Computed values

Task: estimate the DFT (LDA) result for Sb2S2Se (Immm, #71).
Answer: energy of formation -0.27 eV/atom

Task: estimate the vdW-DF-C09 result for Ti4Al3 (P6/mmm) (remark: doubtful: it includes the strain energy of another functional's geometry).
Answer: energy of formation -0.35 eV/atom

Task: estimate the PET-MAD-S 1.6 (machine-learned potential) result for BaAgCuSb2 (P4/nmm, #129).
Answer: energy of formation -0.59 eV/atom

Q: What does AM05 give for MgAg2HfSe4 (I-4)?
A: The energy of formation is -0.70 eV/atom.

Task: estimate the optB88-vdW result for PtNi2Sn4 (R-3m, #166) (remark: doubtful: it includes the strain energy of another functional's geometry).
Answer: energy of formation -0.19 eV/atom

Q: What does SevenNet-l3i5 (machine-learned potential) give for Mo6C5 (C2/m, #12)?
A: The energy of formation is -0.02 eV/atom.

Task: estimate the r2SCAN+rVV10 result for Pt2Sn5 (R-3m, #166).
Answer: energy of formation -0.33 eV/atom

Q: What does hybrid DFT (HSE06) give for V6NiP (P3) (remark: doubtful: it includes the strain energy of another functional's geometry)?
A: The energy of formation is -0.43 eV/atom.

Task: estimate the DFT-PBEsol result for MgCdHgS3 (C222, #21).
Answer: energy of formation -0.73 eV/atom

Q: What does DFT (LDA) give for Mg3Cu2In2 (R-3m, #166) (remark: doubtful: it includes the strain energy of another functional's geometry)?
A: The energy of formation is -0.08 eV/atom.

Task: estimate the PET-MAD-S 1.6 (machine-learned potential) result for PdInF6 (P2/c, #13).
Answer: energy of formation -2.11 eV/atom

Q: What does DFT (LDA) give for TaNb2N3 (R32) (remark: doubtful: it includes the strain energy of another functional's geometry)?
A: The energy of formation is -1.57 eV/atom.

Q: What does hybrid DFT (HSE06) give for PbHg2ZnTe4 (R3m)?
A: The energy of formation is -0.32 eV/atom.

Q: What does WC give for MgLuCu2 (Fm-3m, #225)?
A: The energy of formation is -0.19 eV/atom.

Task: estimate the DFT (r2SCAN) result for Sb2AuTe4 (P3m1, #156) (remark: doubtful: it includes the strain energy of another functional's geometry).
Answer: energy of formation 0.07 eV/atom

Q: What does DFT (LDA) give for NpRu2Ge2 (I4/mmm, #139)?
A: The energy of formation is -0.17 eV/atom.

Task: estimate the PET-OMAD-S (machine-learned potential) result for Hf2ZrTiSi4 (Pm, #6).
Answer: energy of formation -0.91 eV/atom

Task: estimate the SevenNet-l3i5+D3(BJ) (machine-learned potential) result for Cs3AlF6 (I4/mmm, #139).
Answer: energy of formation -3.20 eV/atom

Task: estimate the hybrid DFT (HSE06) result for Hf2GaN (P63/mmc).
Answer: energy of formation -1.17 eV/atom

Q: What does DFT-PBEsol give for MnCu2NiTe4 (P-42m, #111)?
A: The energy of formation is -0.08 eV/atom.

Task: estimate the vdW-DF3-opt1 result for ordered Hf0.25Ti0.75S2 (R-3m, #166) (remark: doubtful: it includes the strain energy of another functional's geometry).
Answer: energy of formation -1.54 eV/atom

Experiment gives PtCu3 (Pm-3m) a formation enthalpy of -43.2 kJ/mol, or -0.112 eV per atom.
Task: estimate the DFT-PBEsol result for PtCu3 (P4/nmm).
Answer: energy of formation -0.03 eV/atom

Q: What does optPBE-vdW give for Rb2MgCl2Br2 (I4/mmm, #139)?
A: The energy of formation is -2.11 eV/atom.

Q: What does DFT (r2SCAN) give for B7N3Sb2As2 (P1, #1)?
A: The energy of formation is 0.26 eV/atom.

Task: estimate the rev-vdW-DF2 result for TiNi2Si6 (P-3m1, #164) (remark: doubtful: it includes the strain energy of another functional's geometry).
Answer: energy of formation -0.32 eV/atom

Task: estimate the SCAN result for SrCaO2 (P-3m1) (remark: doubtful: it includes the strain energy of another functional's geometry).
Answer: energy of formation -3.02 eV/atom

Task: estimate the r2SCAN+rVV10 result for Ni5Pd (P4/mmm, #123) (FM).
Answer: energy of formation 0.04 eV/atom

Task: estimate the DFT (LDA) result for CaMg2La (Fm-3m, #225).
Answer: energy of formation -0.10 eV/atom

Q: What does DFT-PBEsol give for TiTa2C (Cmmm, #65)?
A: The energy of formation is -0.36 eV/atom.

Q: What does rev-vdW-DF2 give for ordered ZrS0.8Se1.2 (P3m1, #156)?
A: The energy of formation is -1.50 eV/atom.

Task: estimate the PET-OMAD-S (machine-learned potential) result for Pb2Sn3HgTe6 (C2/m, #12).
Answer: energy of formation -0.27 eV/atom

Q: What does DFT (r2SCAN) give for Co4Ni5Pt (Amm2, #38)?
A: The energy of formation is -0.05 eV/atom.